First-principles data

Br3 Mg2 P1 Pb1 in P4/mmm, #123 | PBE+D3 | volume 27.1 Å³ per atom
3C-SiC | PET-OMAD-S (machine-learned potential) | volume 10.3 Å³ per atom; vs lab value: volume = 10.35 Å³/atom (diffraction)
Co1 Cu1 Zr4 in I422, #97, constrained to the Zr$_4$CoAu lattice | GGA-PBE | mean distance to the nearest neighbour 2.775 Å | mean distance from the Cu site to its 10 nearest neighbours 2.796 Å
Ag2 Se4 Si1 Zn1 in I$\bar{4}$, #82 | r²SCAN | electron effective mass 0.14 electron masses
ordered CoGe$_{0.25}$Si$_{0.75}$ in R3, #146, external pressure of 4 GPa | SevenNet-0 (machine-learned potential) (remark: without LO-TO splitting) | highest zone-center phonon 414 cm⁻¹
Hf1 Se2, 2D sheet | GGA-PBE | ionization energy 5.58 eV
Sn2CGe in P3m1 | GGA-PBEsol | formation energy 0.63 eV per atom
ZnFeSe2 in P-4m2, -1% uniaxial strain along [001] | rev-vdW-DF2 (remark: doubtful) | density of states within about 0.4 eV of the Fermi level 0.748 states/eV per atom